First-principles data

Task: estimate the HSE06 result for a free-standing 2D crystal of triclinic MnTa2F12 (space group P-1, #2) (2L).
Answer: electron affinity (EA) 3.60 eV

Q: What does LDA give for orthorhombic Ag4Cu (space group Cmcm, #63) (remark: doubtful: it includes the strain energy of another functional's geometry)?
A: The E_form is 0.09 eV/atom.

Q: What does HSE06 give for a neutral O interstitial in beta-MnO2 (space group P42/mnm) (24-atom cell)?
A: The total magnetic moment per cell is 0.000 μ_B and the maximum local spin moment is 2.547 μ_B.

Task: estimate the HSE06 result for germanium-site tellurium (TeGe) in tetragonal GeO2 (1 out of 8).
Answer: calculated largest E_g near the Fermi energy 1.711 eV and calculated energy gap between occupied and unoccupied states 1.711 eV
As measured, undoped GeO2 (rutile, P42/mnm) has a band gap of 4.6 eV (single crystal, spectroscopic ellipsometry).

Task: estimate the PBEsol result for Ta substituting for Sb in Cu3SbSe4 (space group I-42m) (1 in 4).
Answer: electronic density of states near the Fermi level (within about 0.4 eV) 0.362 states/eV per atom

Task: estimate the HSE06 result for the (100) surface of Ti2RuCoSi2 (space group Pmn21) (7.6 Å film).
Answer: calculated bandgap 0.00 eV

Q: What does HSE06 give for the (100) surface of CaPtCuGa2 (space group P4/nmm) (8.5 Å film)?
A: The calculated bandgap is 0.00 eV.

Task: estimate the r2SCAN result for niobium-site vanadium in cubic NbNi5 (space group F-43m, #216) (1 out of 4).
Answer: lattice parameter a 6.504 Å, mean dopant–neighbour distance over the 16 closest atoms 2.707 Å and volume change per atom -1.154 %

Task: estimate the HSE06 result for the (11-20) surface of TaNiCu (space group P-6m2) (10.3 Å film) (remark: doubtful).
Answer: electron work function 4.67 eV

Task: estimate the optB88-vdW result for tin-site bismuth (BiSn) (site 2 of 4) in orthorhombic SnGe2 (space group Pmm2, #25) (1 out of 8) (remark: doubtful: it includes the strain energy of another functional's geometry).
Answer: substitution energy E_sub 0.61 eV

Task: estimate the r²SCAN-L result for a neutral platinum vacancy (VPt) (next to 2 Si) in tetragonal Y2Pt5Si2 (space group P4/mmm, #123) (36-atom supercell, elemental reference states) (remark: doubtful: it includes the strain energy of another functional's geometry).
Answer: formation enthalpy 1.58 eV

Q: What does r2SCAN give for arsenic-site antimony (SbAs) (site 2 of 6) in triclinic In7PAs6 (space group P1, #1) (1 out of 12)?
A: The lattice parameter a is 4.325 Å, the lattice constant b is 7.483 Å, the lattice parameter c is 12.95 Å, the mean dopant–neighbour distance over the 4 closest atoms is 2.783 Å and the volume change per atom is 1.621 %.

Q: What does PBEsol give for S substituting for O (site 2 of 3) in Sr2Cu3O5 (space group Cmmm) (1 in 20)?
A: The substitution energy E_sub is 2.20 eV.

Task: estimate the GAM result for monoclinic Sb6S2Te7 (space group C2/m, #12).
Answer: reciprocal of the direction-averaged inverse hole effective mass 0.686 m0

Q: What does SOGGA give for a neutral barium-on-titanium antisite defect (BaTi) in orthorhombic Ba3Ti2SnO9 (space group Cmm2, #35) (30-atom simulation cell)?
A: The calculated largest E_g near the Fermi energy is 3.039 eV and the calculated energy gap between occupied and unoccupied states is 3.039 eV.

Task: estimate the r2SCAN result for a neutral molybdenum-on-titanium antisite defect (MoTi) (site 2 of 2) in tetragonal Ti2MoAl5 (space group P4/mmm, #123) (32-atom simulation cell).
Answer: mean outward displacement of first-shell atoms from the defect site -0.028 Å and maximum host-atom displacement Δr_max 0.100 Å

Q: What does AM05 give for iridium-site silver (AgIr) (next to 4 Ir and 4 Ni) in orthorhombic La2Ir5Ni5 (space group Pmmm, #47) (dopant: Ag, 20%)?
A: The electronic density of states near the Fermi level (within about 0.4 eV) is 1.044 states/eV per atom.

Task: estimate the r2SCAN result for a neutral tantalum-on-molybdenum antisite defect (TaMo) in trigonal TaMoCN (space group P-3m1, #164) (32-atom simulation cell).
Answer: mean outward displacement of first-shell atoms from the defect site 0.007 Å and maximum host-atom displacement Δr_max 0.030 Å

Q: What does r2SCAN give for a (100)-oriented surface of tetragonal YRu2Ge2 (space group I4/mmm, #139) (8.4 Å thin film)?
A: The electron work function is 4.39 eV.

Q: What does PBEsol give for iridium-site ruthenium (RuIr) (site 2 of 3) in tetragonal CrIr5 (space group P4/mmm, #123) (1 out of 45)?
A: The substitution energy E_sub is -0.10 eV.

Q: What does LDA give for a (0001) surface slab of Ti6Al2O (slab thickness of about 9 Å, indexed in the ordered cell, Ti atoms nearest the surface replaced with Hf)?
A: The electron work function is 4.55 eV.

Task: estimate the PET-OMat-S (machine-learned potential) result for Al substituting for Ge in BaSrPtGe (space group R3m) (1 in 7).
Answer: substitution energy E_sub 0.18 eV

Q: What does r2SCAN give for a (010) film of HfAuN (about 10 Å thick (on the ordered crystal's own axes), with Hg for the outermost Au)?
A: The electron work function is 3.80 eV.

Task: estimate the PBEsol result for monoclinic InGa2Bi3 (space group P2/m, #10).
Answer: volume per atom 26.2 Å^3/atom